Calculated properties

* IrB in P-6m2: r2SCAN mass density 15.68 g/cm3, mean distance to the closest neighbouring atom 2.211 angstrom, lattice parameter a 3.033 angstrom, c-axis length 2.700 angstrom, mean bond length between the Ir site and its 6 nearest neighbours 2.211 angstrom [lab value: a = 2.815, c = 2.823 Å (WC type)]
* Mg2MnCl6 in C2/m, AFM stacking of FM (001) layers: r²SCAN+rVV10 mass density 2.646 g/cm3, mean distance to the closest neighbouring atom 2.498 angstrom
* Y5As4Te in Immm: r2SCAN mass density 5.660 g/cm3, mean distance to the closest neighbouring atom 2.889 angstrom, lattice parameter a 4.152 angstrom, cell length b 5.900 angstrom, c-axis length 20.89 angstrom, mean bond length between the Y site and its 6 nearest neighbours 2.949 angstrom
* cubic perovskite BaRuO3 in Pm-3m: r2SCAN mass density 7.301 g/cm3, mean distance to the closest neighbouring atom 2.178 angstrom, lattice parameter a 4.024 angstrom, mean bond length between the Ru site and its 6 nearest neighbours 2.012 angstrom [lab value: a = 4.006 Å (powder X-ray diffraction)]